| formula | space group | system | theory | volume [Å³ per atom] | lab value |
|---|---|---|---|---|---|
| VSn2 | Fddd | - | PET-OMAD-S (machine-learned potential) | 19.6 | volume 20.24 Å³/atom (diffraction) |
| omeiite (OsAs₂) | Pnnm | +1% biaxial strain in the (010) plane | GGA-PBE | 17.7 | unstrained OsAs2 (Pnnm): volume 16.82 Å³/atom (diffraction) |